Computed values

When PdMoTe4 (space group P2/m) (on the lattice of PtMoTe4) is calculated with rSCAN, the N(E) within ~0.2 eV of EF is 0.669 states/eV per atom.
When KLiWCl6 (potassium lithium tungsten chloride) (space group F-43m) is calculated with WC, the N(E) within ~0.2 eV of EF is 0.958 states/eV per atom.
We ran GGA-PBEsol on InAlNSb (space group R3m) (uniaxial strain ∥ [1-100]: -2.25%) and found that its N(E) within ~0.2 eV of EF is 0.245 states/eV per atom.
We ran GGA-PBE on ordered EuS0.5Se0.5 (space group R-3m) (remark: doubtful) and found that its N(E) within ~0.2 eV of EF is 0.694 states/eV per atom and its near-EF spin polarization is 84.11 %.
We ran GGA-PBE on HfNbTa2Si2 (hafnium niobium tantalum silicide) (space group Amm2) (under 6 GPa pressure) and found that its N(E) within ~0.2 eV of EF is 0.676 states/eV per atom.
We ran GGA-PBE on ordered Hg0.5Zn0.5Se0.5Te0.5 (space group Amm2) and found that its N(E) within ~0.2 eV of EF is 0.207 states/eV per atom and its average electron speed at the Fermi level is 8.003 10⁵ m/s.
When Sn2CGe (space group Pmm2) is calculated with r2SCAN+rVV10 (remark: doubtful: it relaxed to a cell whose proportions differ from the given one's by over 8%), the N(E) within ~0.2 eV of EF is 0.265 states/eV per atom and the average electron speed at the Fermi level is 8.150 10⁵ m/s.
We ran r2SCAN+rVV10 on 1T-nickel ditelluride (+1.5% (10-10) biaxial strain) and found that its N(E) within ~0.2 eV of EF is 0.515 states/eV per atom and its average electron speed at the Fermi level is 6.065 10⁵ m/s.
When YInGa2N4 (yttrium indium gallium nitride) (space group Pmmm) (under 5 GPa pressure) is calculated with vdW-DF (remark: doubtful), the N(E) within ~0.2 eV of EF is 0.149 states/eV per atom.
When Pd4GeSn (space group P-6m2) (at 7.5 GPa) is calculated with r²SCAN, the N(E) within ~0.2 eV of EF is 0.414 states/eV per atom.
We ran GGA-PBEsol on In2AlNSb2 (space group I-4m2) (-3% (001) biaxial strain) (remark: doubtful) and found that its N(E) within ~0.2 eV of EF is 0.301 states/eV per atom and its strain-induced change in total energy is 4.912 meV/atom.
When V (space group Im-3m) is calculated with GGA-PBE, the N(E) within ~0.2 eV of EF is 1.796 states/eV per atom, the average electron speed at the Fermi level is 3.900 10⁵ m/s, the Drude plasma energy ħω_p averaged over directions is 8.084 eV and the bulk resistivity × MFP, directional mean is 3.490 10⁻¹⁶ Ω m². Experimentally, V (Im-3m) has a plasma energy of 5.16 eV (Drude fit by eye to infrared optical constants).